| Compound | Symmetry | Case | Method | Remark | Electron work function [eV] | experiment |
|---|---|---|---|---|---|---|
| MoSTe | R3m | freestanding sheet, thickness of 2 layers | r2SCAN | doubtful | 6.00 | - |
| ordered Ta0.5Nb0.5N | - | slab model of the (10-10) surface, around 10 angstroms thick, outermost nitrogen swapped out for phosphorus | PBE | - | 4.98 | - |
| SnO2 | - | (100) film, about 11 Å thick, with Se for the outermost O | r2SCAN | - | 5.35 | - |
| CuO2Sn | P4mm | freestanding sheet, 1-layer slab | PBE+D3(BJ) | doubtful | 5.06 | - |
| thallium antimony telluride (TlSbTe2) | R-3m | (11-20) facet, t_film = 11.2 Å | WC | - | 4.36 | - |
| TiZrN2 | P4/mmm | (110) surface, 4.4 Å film | optB88-vdW | - | 2.77 | - |
| (001) CrGeTe2 surface | Pnnm | t_film = 6.1 Å | LDA | - | 4.65 | - |
| (110) ordered Ta0.5Nb0.5Ru surface | P4/mmm | t_film = 8.6 Å | PBEsol | - | 4.74 | - |
| (11-20) PtSeTe surface | P3m1 | t_film = 5.9 Å | PW91 | - | 5.10 | - |
| (11-20) NiSi4Ti surface | R-3m | t_film = 3.6 Å | r2SCAN | - | 4.35 | - |
| (11-20) CoO2Pd delafossite surface | - | t_film = 7.0 Å | r2SCAN | - | 4.66 | CoO2Pd (R-3m): work function = 7.8 eV (single crystal, (0001) face, scanning tunnelling microscopy) |
| (010) ordered Ta0.5Nb0.5B surface | Amm2 | t_film = 9.8 Å | LDA | - | 4.05 | - |
| (001) monoclinic nickel(II) tungstate surface | - | t_film = 7.3 Å | LDA | - | 6.16 | - |
| NbSSe | P6_3mc | freestanding sheet, thickness of 4 layers | PBE+D3(BJ) | doubtful | 5.87 | - |
| GaSbSe2Te | R3m | freestanding sheet, thickness of 3 layers | PBE+D3(BJ) | doubtful | 4.15 | - |
| dinickel phosphide (Ni2P) | P-62m | (10-10) facet, t_film = 15.1 Å | PBEsol | - | 5.05 | - |